Simulation summary

## tetragonal CsI₃Pb, (001) in-plane biaxial strain of +2%
PBE0@PBE results
calculated band gap E_g: 2.94 eV

## C₅Si₄Zr [R3m, #160]
PET-OMat-S (machine-learned potential) results
heat of formation: -0.10 eV atom⁻¹

## 2H-Ag
DFT-LDA results
mean atomic volume: 16.1 Å³ per atom
measured: volume 17.81 Å³/atom (diffraction)

## CsCl-type AlNi
DFT (PBEsol) results
K_0: 175 GPa
measured: bulk modulus 166 GPa

## GeSe, two-dimensional (2D) nanosheet, strained -2% along both in-plane axes
HSEsol results
remark: doubtful: the k-points may have missed a band edge, or a crossing of bands
calculated E_g^dir: 1.125 eV

## Mg₃MnO₄ [C2/m, #12], uniaxial strain ∥ [001]: -0.75%
PET-OMat-S (machine-learned potential) results
mean atomic volume: 10.1 Å³ per atom

## AlGa₃O₆ [R3, #146], (0001) in-plane biaxial strain of +1%
DFT-LDA results
calculated band gap E_g: 3.22 eV
measured: Al0.5Ga1.5O3 (alloy, monoclinic beta, C2/m): band gap 5.15 eV (film, XPS energy loss onset)

## ZnSiO3 [C2/m], -1.5% uniaxial strain along [010]
DFT (PBEsol) results
calculated band gap E_g: 2.83 eV

## GeO₆Si₂ [C2, #5], uniaxial strain ∥ [001]: -0.8%
MACE-MPA-0 (machine-learned potential) results
mean atomic volume: 13.5 Å³ per atom

## Li6PAs [P-6m2], +4.5% biaxial strain in the (10-10) plane, other dimensions held
GW (G0W0 from PBE) results
calculated band gap E_g: 1.36 eV

## Y4SbO4Cl [P2/m]
rSCAN results
remark: doubtful: it includes the strain energy of another functional's geometry
heat of formation: -3.20 eV atom⁻¹

## CdMg₂Te₆Zn₃ [P3m1, #156]
MACE-MPA-0 (machine-learned potential) results
second-order elastic constant C44: 13.21 GPa